Simulation summary

| Crystal | Space group | System | Theory | Remark | Result | measured |
|---|---|---|---|---|---|---|
| RaSe₃Sr₂ | P-3m1, no. 164 | biaxially strained by +1% in the (11-20) plane | PBEsol | - | total energy per atom referenced to zero strain 1.625 meV atom⁻¹; avg. in-plane stress (+ = tension) 0.791 GPa | - |
| half-Heusler IrSbZr | - | biaxially strained by -2.4% in the (001) plane | HSE06 | - | calculated bandgap 1.98 eV | unstrained IrSbZr (F-43m): optical gap = 1.9 eV (diffuse reflectance) |
| MgSc₄Zr | P4/mmm, no. 123 | - | LDA | - | electronic density of states near the Fermi level (within about 0.4 eV) 1.530 states/eV per atom | - |
| FeNb₂V₃ | R-3m, no. 166 | biaxially strained by +3% in the (0001) plane | r2SCAN | - | strain perpendicular to the (0001) plane -3.248 % | - |
| Ba2GaTaO6 | Fm-3m | - | HSE06 | - | calculated bandgap 5.47 eV | - |
| AlBaMgZn | F-43m, no. 216 | pressure: 1.5 GPa | PET-OMAD-S (machine-learned potential) | - | mean atomic volume 24.1 Å³ per atom | - |
| ScNbGe | P4/nmm | - | rev-vdW-DF2 | - | electronic density of states near the Fermi level (within about 0.4 eV) 0.782 states/eV per atom | - |
| Al₂CuNb | P4/mmm, no. 123 | - | PET-OMat-S (machine-learned potential) | - | lowest Γ-point phonon frequency excluding acoustic modes (imaginary reported as negative) 132.7 cm-1 | - |
| LN-type zinc metatitanate | - | under uniaxial strain of +1.6% in the [1-100] direction | HSE06+BSE | - | binding energy of the lowest zero-momentum exciton 0.433 eV; refractive index at 589 nm including excitonic effects 2.446 | - |
| AlAuPdZr | Imm2, no. 44 | - | PBEsol | - | electronic density of states near the Fermi level (within about 0.4 eV) 0.455 states/eV per atom; highest Γ-point phonon frequency of the simulation cell 241.2 cm-1 | - |
| Cs2CaCd2S4 | C2/m | on the lattice of Cs2CaCd2Se4 | BEEF-vdW | - | calculated bandgap 1.74 eV | - |
| AgKO₄Zn₃ | Cm, no. 8 | biaxially strained by +1.6% in the (010) plane | HSE06 | - | calculated minimum direct band gap 1.674 eV; total energy per atom referenced to zero strain 3.404 meV atom⁻¹; avg. in-plane stress (+ = tension) 2.442 GPa | - |
| N₃SrTi₂ | Immm, no. 71 | - | HSE03 | - | calculated bandgap 0.00 eV | - |
| BeMg3TeS3 | Cm | - | PBEsol | - | formation energy -1.06 eV/atom | - |
| AuCa₂P | Fm-3m, no. 225 | - | MS2 | doubtful | me* 0.16 m0 | - |
| Mg₄O₅Zn | R-3m, no. 166 | biaxially strained by +1.6% in the (0001) plane | PET-OMAD-S (machine-learned potential) | - | mean atomic volume 9.7 Å³ per atom | - |
| AgBr₃ClRb₂ | Amm2, no. 38 | - | LDA | doubtful: it includes the strain energy of another functional's geometry | formation energy -1.37 eV/atom | - |
| Cd₄SSe₄Zn | Imm2, no. 44 | - | HSE06 | - | a 4.221 angstrom; lattice parameter b 4.240 angstrom; c-axis lattice parameter 30.18 angstrom; density 5.307 g/cm³; nearest-neighbor distance averaged over all atoms 2.578 angstrom; min. Cd–1NN distance 2.563 angstrom | - |
| NiSn₄ | I4/mmm, no. 139 | biaxially strained by +1.2% in the (001) plane | r2SCAN | - | mean atomic volume 24.1 Å³ per atom | - |
| AuGeLu | P6₃mc, no. 186 | +2% [1-100] uniaxial strain, lateral dimensions fixed | PBEsol | - | nearest-neighbor distance averaged over all atoms 2.726 angstrom; min. Lu–1NN distance 2.912 angstrom; d_max from Lu to its first coordination shell 3.512 angstrom | - |
| HfS₃TeZr | P3m1, no. 156 | biaxially strained by +0.75% in the (0001) plane | optB88-vdW | - | mean atomic volume 24.9 Å³ per atom | - |
| CdZn4Te5 | P3m1 | - | DD-RSH-CAM | - | calculated minimum direct band gap 2.170 eV | - |
| FeHfInIr | F-43m, no. 216 | - | HISS | doubtful | calculated bandgap 1.33 eV | - |
| La₆MoO₁₂ | R-3, no. 148 | (10-10) biaxial strain, ε∥ = +1.5%, ε⊥ = 0 | r2SCAN | - | lowest Γ-point phonon frequency excluding acoustic modes (imaginary reported as negative) 77.69 cm-1; average electronic part of the relative permittivity 4.532; long-wavelength refractive index n∞ averaged over polarisation directions 2.129 | - |